Calculated properties

cubic trinickel silicide (#221), +2% biaxial strain in the (001) plane; GFN1-xTB (tight binding); total energy per atom referenced to zero strain: 2.880 meV per atom; avg. in-plane stress (+ = tension): 1.110 GPa
trigonal ordered ZnSe₀.₇₅Te₀.₂₅ (#156); Stillinger-Weber (force field); V/N: 24.3 Å³/atom
monoclinic ScGa₂AlO₆ (#8), at 3 GPa; GLLB-SC; reciprocal of the direction-averaged inverse hole effective mass: 3.608 m_0
CdHgZnS3 (P3m1), -1% biaxial strain in the (0001) plane; PET-MAD-S 1.6 (machine-learned potential); total energy per atom referenced to zero strain: 1.442 meV per atom; avg. in-plane stress (+ = tension): -0.984 GPa
trigonal magnesium tin nitride (#156), +0.8% biaxial strain in the (11-20) plane; PBE; V/N: 14.6 Å³/atom
orthorhombic GeSSe (#74); PET-OMat-S (machine-learned potential); Hill-averaged shear modulus G_H: 23.49 GPa; Hill Young's modulus E_H: 59.78 GPa; polycrystalline Poisson's ratio ν (Hill average): 0.273; isotropic aggregate V_P: 4.010 km/s; polycrystalline shear wave velocity: 2.242 km/s; Debye characteristic temperature from elastic data: 266.2 K
rhombohedral Ba₂Si₃C (#155); LDA (remark: doubtful: it includes the strain energy of another functional's geometry); formation energy: 0.00 eV/atom
carbon, isolated sheet, +2% uniaxial strain in its plane, at right angles to a shortest lattice vector, other dimensions held; PBE; work function Φ: 4.50 eV
SiGe (P3m1), +3.6% biaxial strain in the (0001) plane; PBEsol (remark: without LO-TO splitting); ω_max(Γ): 436 cm-1; vs measured: Si0.5Ge0.5 (diamond-type random alloy, Fd-3m): highest zone-centre phonon 490 cm⁻¹ (film, 300 K, Raman scattering)
SrH2 (Fm-3m); PBE; V/N: 16.8 Å³/atom; vs measured: SrH2 (Pnma): volume 14.93 Å³/atom (293 K, diffraction)
RhCo (P-6m2); WC; DOS within ~0.2 eV of E_F: 1.051 states/eV per atom; mean magnitude of the group velocity on the Fermi surface: 3.685 10⁵ m/s; spin polarization near the Fermi level: -25.80 %; largest atomic spin magnetic moment: 2.028 μ_B
hexagonal Ti₂Cr₂AlN₃ (#186), -4.5% biaxial strain in the (0001) plane; optB88-vdW (remark: doubtful: a reported test of magnetic order or of stability may not show what is said of it); spin polarization near the Fermi level: 28.73 %; largest atomic spin magnetic moment: 2.183 μ_B
Bi2FeGaO6 (R3); r2SCAN (remark: doubtful: it includes the strain energy of another functional's geometry); formation energy: -1.59 eV/atom
rhombohedral Eu₅Mn₂C₆ (#166); PBE+U; formation energy: 0.53 eV/atom
body-centered cubic tantalum; RPBE; DOS within ~0.2 eV of E_F: 1.357 states/eV per atom; mean magnitude of the group velocity on the Fermi surface: 5.803 10⁵ m/s
L21 MnPd₂Ge; r2SCAN; total magnetic moment per atom: 1.06 Bohr magnetons per atom; vs measured: saturation moment per atom 0.8 μB
Ba2HgZnO4 (P2); PBE; V/N: 19.1 Å³/atom
InGaS2 (P-6m2); HSE06@PBE; calculated E_g: 1.82 eV
HfZrTiN3 (P3m1), -1% uniaxial strain along [0001]; rev-vdW-DF2; DOS within ~0.2 eV of E_F: 0.348 states/eV per atom
hexagonal LuFe₆Ge₃Si₃ (#187), +2.4% uniaxial strain along [0001]; SevenNet-l3i5 (machine-learned potential); V/N: 13.4 Å³/atom
tetragonal ordered HgSe₀.₅Te₀.₅ (#115); PET-OMat-S (machine-learned potential) (remark: without LO-TO splitting); ω_max(Γ): 134 cm-1
tetragonal SrMg₂Al (#123); PET-MAD-S 1.6 (machine-learned potential); bulk modulus: 32 GPa
CsKMgSe2 (P-4m2), at 1.5 GPa; PBEsol (remark: doubtful); reciprocal of the direction-averaged inverse hole effective mass: 1.252 m_0
orthorhombic AgInSTe (#24), -2.25% uniaxial strain along [010], other dimensions held; PBEsol; calculated E_g: 0.19 eV
AuBe (P213); r2SCAN; DOS within ~0.2 eV of E_F: 0.223 states/eV per atom
orthorhombic Ba₃Ti₂SnO₉ (#65), +1.2% uniaxial strain along [100]; r2SCAN+D3(BJ)-ATM; m_e*: 2.10 m_0
orthorhombic Sc₂In₂YN₅ (#44); PBEsol; formation energy: -1.10 eV/atom
monoclinic Si₈C₇Ge (#6), -0.75% uniaxial strain along [010]; PBEsol; DOS within ~0.4 eV of E_F: 0.089 states/eV per atom; total energy per atom referenced to zero strain: 0.753 meV per atom; applied uniaxial stress (σ > 0 for tension): -2.641 GPa
ordered Mo₀.₂₅W₀.₇₅S₀.₅Se₁.₅, isolated sheet, -3% biaxial strain in its plane; PBE; total energy per atom referenced to zero strain: 27.93 meV per atom; mean in-plane 2D stress (positive = tensile): -5.002 N/m
rhombohedral Na₆PBi (#166), +3.6% biaxial strain in the (0001) plane; PBEsol; V/N: 25.8 Å³/atom
tetragonal LaAl₆ (#125); MACE-MPA-0 (machine-learned potential); second-order elastic constant C44: 25.48 GPa; polycrystalline Poisson's ratio ν (Hill average): 0.359; isotropic aggregate V_P: 5.545 km/s; polycrystalline shear wave velocity: 2.601 km/s; Debye characteristic temperature from elastic data: 318.9 K
hexagonal MgCu₄O₅ (#186); SevenNet-l3i5 (machine-learned potential) (remark: doubtful: it relaxed to a cell whose proportions differ from the given one's by over 8%); lowest optical phonon frequency at Γ (imaginary shown as negative): 20.84 cm-1